Simulation summary

AlGaSTe₂ (Cc)
functional: MACE-MPA-0 (machine-learned potential)
E_form: -0.5 eV per atom

V₃W (P4/mmm)
functional: DFT-PBEsol
cell length a: 4.256 Å
unit cell dimension c: 3.008 Å
theoretical density: 10.26 g cm⁻³
mean distance to the closest neighbouring atom: 2.606 Å

ordered GaP₀.₂₅As₀.₅Sb₀.₂₅ (I4̄)
functional: LC-ωPBE
calculated band gap: 5.7 eV

Rh4Co (I4/m)
functional: AM05
remark: doubtful: the run may have ended in a false, metastable or unconverged electronic or spin state
density of electronic states g(E) within roughly 0.2 eV on either side of the Fermi level: 1.614 states/eV per atom
largest single-site spin moment (m_max): 0.000 Bohr magnetons

LiRb₂N (P4̄m2)
functional: DFT (LDA)
volume per atom: 26 Å3/atom

AlNbO4 (P2/c)
functional: HISS+SOC
calculated band gap: 5.6 eV

HfNbVN3 (Cm)
functional: PET-OMAD-S (machine-learned potential)
B_0: 281 GPa

Ru₂Ni (P3̄m1), (0001) in-plane biaxial strain of +0.8%
functional: DFT-PBEsol
basal-plane ρλ: 3.837 10⁻¹⁶ Ω m²
ρ_0λ along c: 6.110 10⁻¹⁶ Ω m²
E(ε) − E(0): 3.230 meV atom⁻¹
average in-plane stress (tensile positive): 5.112 GPa

ordered PbGe₀.₂₅Sn₀.₇₅ (Cmm2)
functional: DFT (LDA)
density of electronic states g(E) within roughly 0.2 eV on either side of the Fermi level: 0.135 states/eV per atom
isotropic shear modulus μ (Hill approximation): 19.85 GPa
polycrystalline Young's modulus (Hill): 51.26 GPa
Poisson's ratio (Hill): 0.291
longitudinal sound speed in the polycrystalline material: 2.944 km/s
transverse wave speed c_T in a polycrystalline solid: 1.597 km/s

PtZnIn (F4̄3m)
functional: hybrid DFT (HSE06)
elastic constant C44: 18.42 GPa
Poisson's ratio (Hill): 0.421
longitudinal sound speed in the polycrystalline material: 3.488 km/s
transverse wave speed c_T in a polycrystalline solid: 1.290 km/s
elastic Debye temperature θ_D: 160.9 K

Ti₆As (P3̄1m)
functional: DFT (LDA)
remark: doubtful: it includes the strain energy of another functional's geometry
E_form: 0.0 eV per atom

Zr₄RuCu (Cmmm)
functional: HISS
density of electronic states g(E) within roughly 0.2 eV on either side of the Fermi level: 0.492 states/eV per atom

Y₂RuNiZn (Imm2)
functional: DFT (r2SCAN)
maximum distance from Zn to its first-shell neighbors: 2.622 Å

NaSrAlH6 (F-43m), +3% shear strain between [001] and [110]
functional: DFT (LDA)
calculated lowest direct bandgap: 2.184 eV

W₃Al₅ (Pmmm)
functional: TPSS
density of electronic states g(E) within roughly 0.2 eV on either side of the Fermi level: 0.487 states/eV per atom

MgMnAu₃Sn (R3m)
functional: DFT-PBEsol
remark: not the ground state; doubtful: the cell and its end members may not have kept one structure
ΔH_mix relative to MgMn₄Sn (F4̄3m) and MgAu₄Sn (F4̄3m): 11.75 meV atom⁻¹

MgPbSSe (R3m)
functional: DFT (r2SCAN)
volume per atom: 23 Å3/atom

yttrium diboride (YB₂) (I4/mmm), using the YC₂ cell parameters
functional: OFR2
density of electronic states g(E) within roughly 0.2 eV on either side of the Fermi level: 0.449 states/eV per atom
mean Fermi velocity ⟨v_F⟩: 6.132 10⁵ m/s

Ba2AlTaO6 (P4/mmm)
functional: SCAN+rVV10
volume per atom: 13 Å3/atom

ZnAl₄As₄Se (R3m)
functional: hybrid DFT (HSE06)
calculated lowest direct bandgap: 2.446 eV

Ti₃Cu₄ (I4/mmm), ε_[001] = -0.5%, uniaxial
functional: DFT (r2SCAN)
volume per atom: 14 Å3/atom
measured: unstrained Ti3Cu4 (I4/mmm): volume = 13.86 Å³/atom (diffraction)

PdInNiSn2 (P3m1), on the lattice of PdAuNiSn2
functional: DFT (r2SCAN)
density of electronic states g(E) within roughly 0.2 eV on either side of the Fermi level: 0.443 states/eV per atom

GaAl₂N₃ (I4/mmm), 5 GPa
functional: DFT (r2SCAN)
volume strain ε_V: -1.786 %

Be₂Zn₃S₃Se₂ (R3m)
functional: hybrid DFT (HSE06)
calculated band gap: 3.3 eV